First-principles data

rhombohedral lanthanum aluminate
functional: DFT (PBEsol)
frequency of the lowest Γ-point optical mode (negative values denote imaginary frequencies): 27.71 cm-1
one-third of the trace of the high-frequency dielectric tensor: 4.781
n_∞ (orientational average): 2.187
extraordinary minus ordinary refractive index: -0.018
lab value: electronic permittivity 4.51 (perovskite, single crystal, FTIR reflectivity with factorized TO-LO fit), refractive index 2 (at 1240 nm, spectroscopic ellipsometry)